Simulation summary

Crystal & Space group & Case & Functional & Remark & Result & experiment \\
\hline
NbRuSr$_2$O$_6$ & #87 & - & PBE & - & density of states within about 0.2 eV of the Fermi level 0.352 states/eV per atom; spin polarisation near the Fermi level -62.53 %; largest spin moment on one atom 0.629 μB & - \\
cubic Heusler GaMnNi$_2$ & - & - & PBEsol & - & density of states within about 0.2 eV of the Fermi level 0.692 states/eV per atom; mean Fermi velocity 4.182 10⁵ m/s; spin polarisation near the Fermi level -31.88 %; largest spin moment on one atom 3.262 μB & ordered moment = 2.74 μB (L2_1, for Mn, extrapolated to 0 K, polarised neutron scattering) \\
B2 RuAl & #221 & constrained to the TiRu lattice & optB88-vdW & - & density of states within about 0.2 eV of the Fermi level 0.896 states/eV per atom; mean Fermi velocity 5.008 10⁵ m/s; shear modulus (Hill average) 80.19 GPa; Young's modulus (Hill average) 202.7 GPa; elastic constant C11 234.0 GPa; elastic constant C12 97.71 GPa & unstrained RuAl (Pm-3m): shear modulus = 106 GPa (polycrystal, experimental column of Table 8); unstrained RuAl (B2, Pm-3m): Young's modulus = 267 GPa \\
KIn2CP & P4mm & - & PBEsol & doubtful & density of states within about 0.2 eV of the Fermi level 0.171 states/eV per atom & - \\
Ti2NbN3 & Immm & +2% biaxial strain in the (100) plane & PW91 & - & density of states within about 0.2 eV of the Fermi level 0.454 states/eV per atom; energy relative to the unstrained cell 14.10 meV/atom; mean in-plane stress, positive in tension 10.61 GPa & - \\
Cu$_3$AuMg$_2$ & #166 & biaxially strained by -0.75% in the (0001) plane & PBE+D3 & - & density of states within about 0.2 eV of the Fermi level 0.424 states/eV per atom & - \\
NbTaCSi & R3m & on the lattice of HfTaCSi & rev-vdW-DF2 & - & density of states within about 0.2 eV of the Fermi level 0.692 states/eV per atom; mean Fermi velocity 4.857 10⁵ m/s & - \\
CuAgS$_2$ & #14 & biaxially strained by -1.2% in the (001) plane & PBE+D3 & - & density of states within about 0.2 eV of the Fermi level 0.396 states/eV per atom & - \\
ordered Nb$_{0.5}$Ta$_{0.5}$Co & #123 & - & r²SCAN+rVV10 & doubtful & density of states within about 0.2 eV of the Fermi level 0.348 states/eV per atom; spin polarisation near the Fermi level 29.69 % & - \\
Si2CGe & P3m1 & - & revTPSS & - & density of states within about 0.2 eV of the Fermi level 0.244 states/eV per atom & - \\
W$_2$Al & #69 & - & r2SCAN & - & density of states within about 0.2 eV of the Fermi level 0.489 states/eV per atom; mean Fermi velocity 5.995 10⁵ m/s & - \\
Pd2Si & Fm-3m & - & r2SCAN & - & density of states within about 0.2 eV of the Fermi level 0.562 states/eV per atom; mean Fermi velocity 5.969 10⁵ m/s & - \\
HfVS2Se2 & - & sheet & WC & - & density of states within about 0.2 eV of the Fermi level 0.434 states/eV per atom; spin polarisation near the Fermi level 82.16 %; largest spin moment on one atom 1.157 μB & - \\
PbBaH$_4$ & #187 & constrained to the SrPbH$_4$ lattice & WC & - & density of states within about 0.2 eV of the Fermi level 0.050 states/eV per atom & - \\
Pt$_2$MoTa & #25 & constrained to the WMoPt$_2$ lattice & r2SCAN & - & density of states within about 0.2 eV of the Fermi level 0.415 states/eV per atom; mean Fermi velocity 5.824 10⁵ m/s & - \\
Hg$_3$Sb & #225 & - & PBE & - & density of states within about 0.2 eV of the Fermi level 0.519 states/eV per atom; mean Fermi velocity 7.273 10⁵ m/s & - \\
ordered PdGe$_{0.5}$Si$_{0.5}$ & #31 & - & PBEsol & - & density of states within about 0.2 eV of the Fermi level 0.251 states/eV per atom & - \\
Fe7Ni & P-6m2 & -2% uniaxial strain along [0001] & PBEsol & - & density of states within about 0.2 eV of the Fermi level 1.232 states/eV per atom; spin polarisation near the Fermi level -4.99 %; largest spin moment on one atom 0.735 μB; energy relative to the unstrained cell 6.064 meV/atom; uniaxial stress, positive in tension -9.684 GPa & - \\
MoIrO$_5$ & #38 & biaxially strained by +0.8% in the (001) plane & PBE & doubtful & density of states within about 0.2 eV of the Fermi level 0.278 states/eV per atom & - \\
LiPd$_3$ & #221 & - & PBEsol & - & density of states within about 0.2 eV of the Fermi level 0.911 states/eV per atom; mean Fermi velocity 3.238 10⁵ m/s & - \\
Sn$_5$In & #22 & - & LDA & - & density of states within about 0.2 eV of the Fermi level 0.511 states/eV per atom & - \\
ZrSi & #62 & constrained to the TiSi lattice & PBEsol & - & density of states within about 0.2 eV of the Fermi level 0.213 states/eV per atom & - \\
Ta$_2$Na$_2$P$_3$Cl$_3$ & #38 & - & LDA & - & density of states within about 0.2 eV of the Fermi level 0.399 states/eV per atom & - \\
Fe$_2$KAs$_2$ & #139 & - & PBE & - & density of states within about 0.2 eV of the Fermi level 0.813 states/eV per atom; spin polarisation near the Fermi level -64.99 %; largest spin moment on one atom 0.866 μB & - \\